Computed values

[LDA] rhombohedral Cr₃GaSe₈Ti (space group R3m), UUD spin structure: largest spin moment on one atom = 2.524 μB, energy relative to the parallel start = 21.11 meV per Cr atom
[WC] tetragonal GdHS (space group P4/nmm), 2 GPa: largest spin moment on one atom = 6.945 μB
[HSE] triclinic C₁₂H₃₆Cl₁₂O₆S₆Tc₃ (space group P-1), 3 GPa: largest spin moment on one atom = 2.267 μB
[r²SCAN] cubic Cs₂I₆U (space group Fm-3m): largest spin moment on one atom = 2.237 μB
[r²SCAN] RuAgF6 (space group P-31c): largest spin moment on one atom = 1.789 μB
[HISS] tetragonal FeO₄P (space group I4₁/a), 6 GPa: largest spin moment on one atom = 4.295 μB [expt.: FeO4P (Pnma): ordered moment 4.15 μB (for Fe, at 2 K, by neutron diffraction, on a powder)]
[sX-LDA] cubic KO₆RbU₂ (space group Fm-3m): largest spin moment on one atom = 1.300 μB
[SCAN] CrPt2In (space group P4/mmm), +1.2% biaxial strain in the (001) plane: largest spin moment on one atom = 3.729 μB
[HSE] Ti3Cr2C2N3 (space group I4mm): largest spin moment on one atom = 2.713 μB
[LDA] tetragonal Ga₆Np (space group P4/mmm) (remark: doubtful: differences from other cells or methods may come from unequal k-meshes, smearings or other settings): largest spin moment on one atom = 4.741 μB
[r2SCAN+SOC] VSe (space group P63/mmc), -2% biaxial strain in the (0001) plane (remark: not the ground state): largest spin moment on one atom = 2.652 μB, largest orbital moment on one atom, in size = 0.017 μB
[HSE] BeMn3Te4 (space group P-4m2), +1.5% uniaxial strain along [110]: largest spin moment on one atom = 4.471 μB
[PBEsol+U] orthorhombic O₄TiV (space group Pmc2₁), -0.75% biaxial strain parallel to (001): largest spin moment on one atom = 1.063 μB
[MS1] Ba2UCuO6 (space group I4/mmm): largest spin moment on one atom = 0.656 μB
[HSE] CeVO4 (space group I41/a): largest spin moment on one atom = 0.930 μB
[HSE] Al₂CuO₄ spinel, [111] axis strained uniaxially by +1% (remark: doubtful: the run may have ended in a false, metastable or unconverged electronic or spin state): largest spin moment on one atom = 0.702 μB